Within r²SCAN+D3(BJ), ordered In3Te3.5Se0.5 [No. 160] (far configuration) (remark: doubtful) is found to have an electronic DOS in a window of about ±0.4 eV centered on the Fermi energy of 0.218 states/eV per atom.

TiO2 [No. 62] was studied in PBEsol, where its atomic volume equals 16.5 Å^3/atom. In the lab, TiO2 (P42/mnm) shows a volume of 10.38 Å³/atom (diffraction).

Within PBEsol, a neutral In-on-Sc antisite (site 1 of 2) in Y2Sc2InN5 [Cm] (30-atom cell, from the pure elements) is found to have an E_f of 4.37 eV.

cubic BAs [F-43m] was studied in PBE, where its bulk modulus K equals 132 GPa. Experiment gives it a bulk modulus of 148 GPa (cubic).

ordered CdS0.5Te0.5 [No. 160] was studied in PBEsol, where its theoretical energy gap between occupied and unoccupied states equals 0.000 eV.

HfSnS2Se2 [No. 10] was studied in MACE-MPA-0+D3(BJ) (machine-learned potential) (remark: without LO-TO splitting), where its maximum zone-center phonon frequency (no LO-TO splitting) equals 290 cm^-1.

Within PBE+D3(BJ), AgCuIn4 (100) [No. 97] (6.8 Å slab) (remark: doubtful) is found to have an electronic DOS in a window of about ±0.2 eV centered on the Fermi energy of 0.402 states/eV per atom.

Within r2SCAN, C16 Zr2Rh (101) (4.2 Å slab) is found to have an electron work function of 3.61 eV.

ordered Al0.5Ga0.5As0.25P0.25Sb0.5 [No. 6] was studied in PBE, where its bulk modulus K equals 56 GPa.

fcc Co was studied in LDA, where its electronic DOS in a window of about ±0.2 eV centered on the Fermi energy equals 1.132 states/eV per atom, its average vF equals 3.778 10⁵ m/s, its spin polarization ratio near the Fermi energy equals -73.26 % and its largest single-site spin moment (m_max) equals 1.657 μB. Experiment gives Co (cubic close-packed (fcc), nanocrystalline, Fm-3m) an ordered moment of 1.8 μB (film, 21.6 nm, for Co, 300 K, SQUID magnetometry).

In2GaP2Sb [No. 156] was studied in PET-OMAD-S (machine-learned potential), where its elastic constant C44 equals 22.63 GPa, its ν (Hill average) equals 0.315 and its Vickers hardness (empirical model) equals 3.622 GPa.

Within PBEsol, epsilon-AuSn2 (001) (5.9 Å slab) is found to have a ⟨dNN⟩ of 2.669 angstrom, a slab thickness between the outermost nuclei of 2.963 angstrom and a smallest interatomic separation of 2.661 angstrom.

Within PBE, cubic CdF2 (111) (12.7 Å slab) is found to have an ionisation energy of 8.27 eV. In the lab, CdF2 (Fm-3m) shows an ionisation energy of 11.7 eV (photoemission threshold, Ar-sputtered and annealed surface, UPS).

A neutral sulfur antisite on the molybdenum site (next to 6 Se) in MoSSe [No. 187] (supercell size: 24 atoms, reference: pure elements) was studied in MACE-MPA-0 (machine-learned potential) (remark: doubtful: it includes the strain energy of another functional's geometry), where its E_f equals 4.74 eV.

NbAs (100) [No. 109] (8.6 Å slab) was studied in HSE06, where its theoretical band gap equals 0.00 eV. Experiment gives bulk NbAs (I41md) a band gap of 0 eV (metallic, no gap).

Si2CGe (100) [No. 115] (12.2 Å slab) was studied in PBEsol, where its ⟨dNN⟩ equals 2.058 angstrom, its slab thickness between the outermost nuclei equals 12.06 angstrom and its smallest interatomic separation equals 1.836 angstrom.

MnCoNi2B2 [No. 42] was studied in PW91, where its electronic DOS in a window of about ±0.2 eV centered on the Fermi energy equals 0.825 states/eV per atom, its spin polarization ratio near the Fermi energy equals -0.35 % and its largest single-site spin moment (m_max) equals 2.004 μB.

Within r2SCAN, Ti8C5 [No. 166] is found to have an electronic DOS in a window of about ±0.4 eV centered on the Fermi energy of 0.466 states/eV per atom.

Within r2SCAN, strontium at the yttrium position in PbFCl-type YOCl (1 in every 8 substituted) is found to have a net magnetic moment of the simulation cell (spin only) of 0.999 μB and a largest single-site spin moment (m_max) of 0.128 μB.

GeSb2Se2Te2 [R3m] was studied in rev-vdW-DF2, where its unit-cell edge length a equals 4.154 angstrom and its c-axis length equals 39.73 angstrom.

Within SCAN, a neutral rhodium antisite on the ruthenium site in RuRhAl [No. 107] (supercell size: 27 atoms, reference: pure elements) (remark: doubtful: it includes the strain energy of another functional's geometry) is found to have an E_f of -0.81 eV.

Within PET-OMat-S+D3(BJ) (machine-learned potential), Cu3TaSeS3 [R3m] is found to have an E_f of -0.57 eV/atom.

Cd2P3I (001) [No. 15] (7.4 Å slab) was studied in PBE, where its conduction band minimum below the vacuum level equals 4.47 eV.

HfSnGe2Si2N8 [P1] was studied in PBEsol, where its direction-averaged optical dielectric constant equals 6.440 and its orientationally averaged refractive index in the long-wavelength limit equals 2.538.